DFT results

| Crystal | Symmetry | Case | Functional | Remark | Result | experimental value |
|---|---|---|---|---|---|---|
| rock-salt boron nitride | - | - | GW (G0W0@PBE) | - | theoretical band gap 1.6 eV | BN (h-BN, P63/mmc): band gap 5.9 eV (approximate) |
| WSnSe4 | P-6m2 | - | rev-vdW-DF2 | without LO-TO splitting | top optical phonon 273 cm-1 | - |
| KNbO3 (potassium niobate) | P4mm | -0.75% uniaxial strain along [110] | r2SCAN+D3(BJ)-ATM | doubtful | hole mass (harmonic mean over directions) 1.484 m_e | - |
| Ba4FeNiO8 | Pc | +2.25% biaxial strain in the (001) plane | DFT (PBE) | - | largest spin moment on one atom 2.587 μB; energy relative to the unstrained cell 3.077 meV/atom; mean in-plane stress, positive in tension 1.657 GPa | - |
| Ge2Si | Pmn2_1 | -1.5% uniaxial strain along [001] | DFT-LDA | doubtful | energy relative to the unstrained cell 1.659 meV/atom | - |
| RuNb4 | I4/mmm | at 3 GPa | DFT (PBE) | - | density of states within about 0.2 eV of the Fermi level 1.100 states/eV per atom | - |
| Ag2TaNbO6 | R-3 | - | r2SCAN+rVV10 | - | hole mass (harmonic mean over directions) 1.758 m_e | - |
| PbGe5C2 | P3m1 | at 4 GPa | SevenNet-0 (machine-learned potential) | - | volume 17 Å³/atom | - |
| MoSSe | P-3m1 | - | GFN1-xTB (tight binding) | doubtful: it relaxed to a cell whose proportions differ from the given one's by over 8% | elastic constant C33 72.21 GPa; elastic constant C44 6.61 GPa; Poisson's ratio (Hill average) 0.294 | - |
| Cu3V2Sb4 | P6_3/mmc | -2.25% uniaxial strain along [1-100], other dimensions held | r2SCAN meta-GGA | - | mean distance to the nearest neighbour 2.605 Å; shortest distance from Cu to its first shell of neighbours 2.629 Å; longest distance from Cu to its first shell of neighbours 2.852 Å | - |
| β-brass (CuZn) | Pm-3m | -2.4% biaxial strain in the (110) plane | r2SCAN meta-GGA | - | density 8.845 g/cm³; mean distance to the nearest neighbour 2.471 Å; shortest distance from Cu to its first shell of neighbours 2.471 Å; longest distance from Cu to its first shell of neighbours 2.541 Å; strain normal to the (110) plane 1.746 % | unstrained CuZn (zhanghengite, Pm-3m): density 8.32 g/cm³ (calculated from X-ray cell) |
| wurtzite SiGe | P63mc | started as wurtzite | r2SCAN meta-GGA | - | theoretical band gap 0.7 eV | Si0.5Ge0.5 (alloy, amorphous): optical gap 1.43 eV (film, hydrogenated a-Si,Ge:H, about 50 at.% Ge, magnetron sputtered, Tauc plot) |
| Zr2N2S | P6_3/mmc | - | r2SCAN meta-GGA | - | theoretical band gap 0.9 eV | Zr2N2S (P63/mmc): optical gap 2.9 eV (film, nanostructure, 99 nm, ellipsometry) |
| Ag2Cr3SbO8 | R-3m | - | PBE+U | - | largest spin moment on one atom 3.010 μB | - |
| BaPbZr2O6 | P4/mmm | - | HSE06@PBE | - | theoretical band gap 4.6 eV | - |
| ordered Sn0.5Ge0.5 | P6_3mc | +2.4% uniaxial strain along [0001], other dimensions held | DFT (PBEsol) | - | theoretical band gap 0.0 eV | - |